Computed values

Bi2IrSe4Cl [C2/m] by r2SCAN+rVV10 => effective mass of electrons in the layer plane 0.31 m_0, electron density-of-states effective mass 0.31 m_0, N_c at room temperature 4.3e+18 cm^-3, energy difference between the first and second conduction bands 0.94 eV, hole effective mass m_h* 0.83 m_0, m_h* (∥ layers) 0.59 m_0
PtSO4 [Cc] by r2SCAN+rVV10 => effective mass of electrons in the layer plane 0.91 m_0, electron density-of-states effective mass 4.1 m_0, N_c at room temperature 2.1e+20 cm^-3, energy difference between the first and second conduction bands 0.00 eV, hole effective mass m_h* 8.2 m_0, m_h* (∥ layers) 5.9 m_0
RaSb2F12 [C2] by r2SCAN+rVV10 => effective mass of electrons in the layer plane 0.84 m_0, electron density-of-states effective mass 0.81 m_0, N_c at room temperature 1.8e+19 cm^-3, energy difference between the first and second conduction bands 0.75 eV, hole density-of-states effective mass 32 m_0, N_v at room temperature 4.5e+21 cm^-3
TiOBr [Pmmn] by r2SCAN+U+rVV10 => effective mass of electrons in the layer plane 1.4 m_0, electron density-of-states effective mass 5.0 m_0, N_c at room temperature 2.8e+20 cm^-3, E(next same-spin CB) − E(lowest CB) 0.32 eV, hole effective mass m_h* 3.7 m_0, m_h* (∥ layers) 2.8 m_0
ScOCl [Pmmn] by r2SCAN+rVV10 => effective mass of electrons in the layer plane 1.4 m_0, electron density-of-states effective mass 4.4 m_0, N_c at room temperature 2.3e+20 cm^-3, energy difference between the first and second conduction bands 0.00 eV, hole effective mass m_h* 2.0 m_0, m_h* (∥ layers) 1.5 m_0
GaInSe3 [P21/m] by r2SCAN+rVV10 => effective mass of electrons in the layer plane 0.29 m_0, electron density-of-states effective mass 0.64 m_0, N_c at room temperature 1.3e+19 cm^-3, energy difference between the first and second conduction bands 0.92 eV, hole effective mass m_h* 0.75 m_0, m_h* (∥ layers) 0.52 m_0
TbBiCl6 [C2] by r2SCAN+rVV10 => effective mass of electrons in the layer plane 5.8 m_0, electron density-of-states effective mass 7.5 m_0, N_c at room temperature 5.1e+20 cm^-3, energy difference between the first and second conduction bands 0.12 eV, hole effective mass m_h* 3.4 m_0, m_h* (∥ layers) 3.6 m_0
TaYS4 [C2/c] by r2SCAN+rVV10 => effective mass of electrons in the layer plane 0.88 m_0, electron density-of-states effective mass 1.2 m_0, N_c at room temperature 3.4e+19 cm^-3, energy difference between the first and second conduction bands 0.13 eV, hole effective mass m_h* 0.88 m_0, m_h* (∥ layers) 0.73 m_0
CuNpO8Te2 [P-1] by r2SCAN+rVV10 => effective mass of electrons in the layer plane 3.2 m_0, electron density-of-states effective mass 8.4 m_0, N_c at room temperature 6.1e+20 cm^-3, E(next same-spin CB) − E(lowest CB) 0.22 eV, hole effective mass m_h* 3.2 m_0, m_h* (∥ layers) 3.0 m_0
NbS2Cl2 [C2/m] by r2SCAN+rVV10 => effective mass of electrons in the layer plane 1.8 m_0, electron density-of-states effective mass 3.0 m_0, N_c at room temperature 1.3e+20 cm^-3, energy difference between the first and second conduction bands 0.44 eV, hole effective mass m_h* 2.4 m_0, m_h* (∥ layers) 3.9 m_0
C2H14Mn2N2O10P2 [P1] by r2SCAN+U+rVV10 => effective mass of electrons in the layer plane 0.67 m_0, electron density-of-states effective mass 0.74 m_0, N_c at room temperature 1.6e+19 cm^-3, E(next same-spin CB) − E(lowest CB) 0.96 eV, absolute energy difference between the majority- and minority-spin conduction band edges 0.00 eV, hole effective mass m_h* 39 m_0
HgGeI4 [C2/m] by r2SCAN+rVV10 => effective mass of electrons in the layer plane 0.43 m_0, electron density-of-states effective mass 0.76 m_0, N_c at room temperature 1.6e+19 cm^-3, energy difference between the first and second conduction bands 1.96 eV, hole effective mass m_h* 0.91 m_0, m_h* (∥ layers) 0.81 m_0
VOCl [Pmmn] by r2SCAN+U+rVV10 => effective mass of electrons in the layer plane 3.1 m_0, electron density-of-states effective mass 8.8 m_0, N_c at room temperature 6.6e+20 cm^-3, E(next same-spin CB) − E(lowest CB) 0.02 eV, hole effective mass m_h* 7.2 m_0, m_h* (∥ layers) 5.5 m_0
Hf3TeBr7 [Cm] by r2SCAN+rVV10 => effective mass of electrons in the layer plane 1.9 m_0, electron density-of-states effective mass 4.2 m_0, N_c at room temperature 2.1e+20 cm^-3, E(next same-spin CB) − E(lowest CB) 0.16 eV, hole effective mass m_h* 11 m_0, m_h* (∥ layers) 7.6 m_0
C3H5N2NaO4S [P21/c] by r2SCAN+rVV10 => effective mass of electrons in the layer plane 7.0 m_0, electron density-of-states effective mass 15 m_0, N_c at room temperature 1.5e+21 cm^-3, energy difference between the first and second conduction bands 0.00 eV, hole effective mass m_h* 24 m_0, m_h* (∥ layers) 20 m_0
PmBr2Cl [Cmcm] by r2SCAN+rVV10 => effective mass of electrons in the layer plane 1.4 m_0, electron density-of-states effective mass 1.3 m_0, N_c at room temperature 3.8e+19 cm^-3, energy difference between the first and second conduction bands 0.18 eV, hole effective mass m_h* 1.2 m_0, m_h* (∥ layers) 0.95 m_0
C6H5Ag2BrO5S [P21/c] by r2SCAN+rVV10 => effective mass of electrons in the layer plane 7.0 m_0, electron density-of-states effective mass 8.5 m_0, N_c at room temperature 6.2e+20 cm^-3, energy difference between the first and second conduction bands 0.00 eV, hole effective mass m_h* 2.7 m_0, m_h* (∥ layers) 1.8 m_0
AlGaS3 [C2/m] by r2SCAN+rVV10 => effective mass of electrons in the layer plane 0.76 m_0, electron density-of-states effective mass 2.6 m_0, N_c at room temperature 1e+20 cm^-3, energy difference between the first and second conduction bands 0.23 eV, hole effective mass m_h* 4.2 m_0, m_h* (∥ layers) 3.3 m_0
NbBr3 [P-1] by r2SCAN+rVV10 => effective mass of electrons in the layer plane 3.8 m_0, electron density-of-states effective mass 6.7 m_0, N_c at room temperature 4.3e+20 cm^-3, energy difference between the first and second conduction bands 0.23 eV, hole effective mass m_h* 1.7 m_0, m_h* (∥ layers) 1.2 m_0
In2S3 [Cm] by r2SCAN+rVV10 => effective mass of electrons in the layer plane 0.40 m_0, electron density-of-states effective mass 0.81 m_0, N_c at room temperature 1.8e+19 cm^-3, energy difference between the first and second conduction bands 2.19 eV, hole effective mass m_h* 0.88 m_0, m_h* (∥ layers) 2.7 m_0
MgV2Cl6 [C2/m] by r2SCAN+U+rVV10 => effective mass of electrons in the layer plane 3.7 m_0, electron density-of-states effective mass 6.9 m_0, N_c at room temperature 4.6e+20 cm^-3, E(next same-spin CB) − E(lowest CB) 0.02 eV, hole effective mass m_h* 13 m_0, m_h* (∥ layers) 12 m_0
ThIBr3 [C2/m] by r2SCAN+rVV10 => effective mass of electrons in the layer plane 6.2 m_0, electron density-of-states effective mass 3.6 m_0, N_c at room temperature 1.7e+20 cm^-3, energy difference between the first and second conduction bands 0.19 eV, hole effective mass m_h* 1.5 m_0, m_h* (∥ layers) 1.1 m_0
RbUH2Br8 [P-1] by r2SCAN+rVV10 => effective mass of electrons in the layer plane 18 m_0, electron density-of-states effective mass 7.6 m_0, N_c at room temperature 5.3e+20 cm^-3, E(next same-spin CB) − E(lowest CB) 0.00 eV, absolute energy difference between the majority- and minority-spin conduction band edges 0.39 eV, hole density-of-states effective mass 20 m_0
NbS2Br2 [C2/m] by r2SCAN+rVV10 => effective mass of electrons in the layer plane 1.0 m_0, electron density-of-states effective mass 1.3 m_0, N_c at room temperature 3.9e+19 cm^-3, energy difference between the first and second conduction bands 0.49 eV, hole effective mass m_h* 2.9 m_0, m_h* (∥ layers) 4.2 m_0
TiCu2F8 [C2/m] by r2SCAN+rVV10 => effective mass of electrons in the layer plane 36 m_0, electron density-of-states effective mass 22 m_0, N_c at room temperature 2.6e+21 cm^-3, E(next same-spin CB) − E(lowest CB) 0.12 eV, hole density-of-states effective mass 33 m_0, N_v at room temperature 4.7e+21 cm^-3
ZrSnSeS3 [Pmn21] by r2SCAN+rVV10 => effective mass of electrons in the layer plane 0.36 m_0, electron density-of-states effective mass 1.3 m_0, N_c at room temperature 3.7e+19 cm^-3, energy difference between the first and second conduction bands 0.00 eV, hole effective mass m_h* 1.2 m_0, m_h* (∥ layers) 3.7 m_0
CdTlCl2F [P21/m] by r2SCAN+rVV10 => effective mass of electrons in the layer plane 0.48 m_0, electron density-of-states effective mass 1.4 m_0, N_c at room temperature 4.4e+19 cm^-3, energy difference between the first and second conduction bands 0.46 eV, hole effective mass m_h* 2.5 m_0, m_h* (∥ layers) 2.7 m_0
C22H20Ag2F6N4O6S2 [P-1] by r2SCAN+rVV10 => effective mass of electrons in the layer plane 18 m_0, electron density-of-states effective mass 11 m_0, N_c at room temperature 8.9e+20 cm^-3, energy difference between the first and second conduction bands 0.01 eV, hole effective mass m_h* 34 m_0, m_h* (∥ layers) 37 m_0
Th(C2O4)2·2H2O [C2/c] by r2SCAN+rVV10 => effective mass of electrons in the layer plane 8.9 m_0, electron density-of-states effective mass 13 m_0, N_c at room temperature 1.2e+21 cm^-3, energy difference between the first and second conduction bands 0.00 eV, hole effective mass m_h* 6.7 m_0, m_h* (∥ layers) 6.2 m_0
HfSe3 [Cmcm] by r2SCAN+rVV10 => effective mass of electrons in the layer plane 0.25 m_0, electron density-of-states effective mass 1.2 m_0, N_c at room temperature 3.5e+19 cm^-3, energy difference between the first and second conduction bands 0.24 eV, hole effective mass m_h* 0.62 m_0, m_h* (∥ layers) 0.47 m_0; vs experimental value: HfSe3 (P21/m): hole mass 1.17 m_e (along a, nano-ARPES)
C11H16Ag4I4N4 [P2/c] by r2SCAN+rVV10 => effective mass of electrons in the layer plane 0.96 m_0, electron density-of-states effective mass 1.2 m_0, N_c at room temperature 3.3e+19 cm^-3, energy difference between the first and second conduction bands 0.00 eV, hole effective mass m_h* 1.7 m_0, m_h* (∥ layers) 1.2 m_0
VMg5Cl12 [C2/m] by r2SCAN+U+rVV10 => effective mass of electrons in the layer plane 36 m_0, electron density-of-states effective mass 19 m_0, N_c at room temperature 2e+21 cm^-3, E(next same-spin CB) − E(lowest CB) 0.00 eV, hole effective mass m_h* 26 m_0, m_h* (∥ layers) 17 m_0